Calculated properties

Within PBEsol, orthorhombic intermetallic YZn4In (space group No. 65) is found to have a D(E) averaged from about 0.2 eV below to about 0.2 eV above EF of 0.307 states/eV per atom. Within PBEsol, tetragonal GeK2MgS4 (space group No. 121) is found to have a K0 of 28 GPa. cubic Li2MgSi (lithium magnesium silicide) (space group No. 216) was studied in r2SCAN, where its crystal density equals 1.727 g/cm³, its average nearest-neighbor distance equals 2.746 Å, its a-axis lattice constant equals 6.341 Å and its avg. NN distance at the Mg site (8 neighbors) equals 2.746 Å. Within PBEsol, monoclinic Al2Ge2O7 (space group No. 15) is found to have an average volume per atom of 11.5 Å3/atom. Experiment gives it a volume of 11.39 Å³/atom (diffraction). Hf2ZrWNi2Si6 (space group Cm) was studied in SevenNet-0 (machine-learned potential), where its lowest optical-branch frequency at the BZ center (negative for an imaginary mode) equals -32.91 1/cm. Within WC, tetragonal CuInSiTe4 (space group No. 82) is found to have a hole effective mass (harmonic mean over directions) of 0.240 m0. Within PBEsol, tetragonal Cu2GaAlS4 (copper gallium aluminum sulfide) (space group No. 82) (+3% [110] uniaxial strain) is found to have a calculated bandgap energy of 1.18 eV. cubic LaOs4As12 (lanthanum osmium arsenide) (space group No. 204) (-1.6% [111] uniaxial strain) was studied in r2SCAN, where its D(E) averaged from about 0.4 eV below to about 0.4 eV above EF equals 0.565 states/eV per atom, its energy difference ΔE with respect to the unstrained lattice equals 3.094 meV per atom and its uniaxial stress (tension positive) equals -3.391 GPa. monoclinic VNi2S6 (vanadium nickel sulfide) (space group No. 12) was studied in HSE06 (remark: doubtful: it includes the strain energy of another functional's geometry), where its enthalpy of formation equals -0.49 eV/atom. Within HISS, FeSi-type cobalt monosilicide is found to have an average volume per atom of 10.1 Å3/atom. Within vdW-DF2, Y4In2O (space group P21/m) (+2% biaxial strain in the (001) plane, other dimensions held) is found to have a D(E) averaged from about 0.4 eV below to about 0.4 eV above EF of 0.717 states/eV per atom. Within PBEsol, monoclinic TiWO5 (titanium tungsten oxide) (space group No. 8) is found to have a hole effective mass (harmonic mean over directions) of 2.227 m0. cubic intermetallic NbWMo2 (space group No. 225) was studied in mBEEF, where its average volume per atom equals 15.8 Å3/atom. cubic MgZn3S4 (magnesium zinc sulfide) (space group No. 215) was studied in HSE06, where its electron effective mass equals 0.21 m0. triclinic C2H7N3O2 (space group No. 2) was studied in MS1, where its electron effective mass equals 3.37 m0. Within r2SCAN, trigonal CdSnS (cadmium tin sulfide) (space group No. 156) is found to have a D(E) averaged from about 0.2 eV below to about 0.2 eV above EF of 0.315 states/eV per atom and an average Fermi velocity of 7.379 10⁵ m/s. Within PBEsol, tetragonal uranium dibismuthide (space group No. 129) (remark: not the ground state) is found to have a net spin moment of 0.67 μB per atom. Within PBEsol, tetragonal intermetallic MnCdAl2 (space group No. 139) (remark: not the ground state) is found to have a net spin moment of 0.31 μB per atom. Within SevenNet-l3i5 (machine-learned potential), Ca2GaTaO6 (space group I4/m) is found to have an average volume per atom of 11.9 Å3/atom. tetragonal Pb2SeSn2Te3 (space group No. 139) was studied in PET-OMAD-S (machine-learned potential), where its lowest optical-branch frequency at the BZ center (negative for an imaginary mode) equals -75.52 1/cm. trigonal Br2I4Sn3 (space group No. 164) (at a pressure of 2 GPa) was studied in r2SCAN0, where its calculated bandgap energy equals 2.82 eV. Within HSE06, trigonal GST-147 is found to have a calculated Eg^dir of 0.555 eV. monoclinic C2Ge3Si3 (space group No. 6) was studied in PBEsol, where its D(E) averaged from about 0.2 eV below to about 0.2 eV above EF equals 0.197 states/eV per atom. trigonal HfVS4 (hafnium vanadium sulfide) (space group No. 164) was studied in LDA, where its average volume per atom equals 18.0 Å3/atom.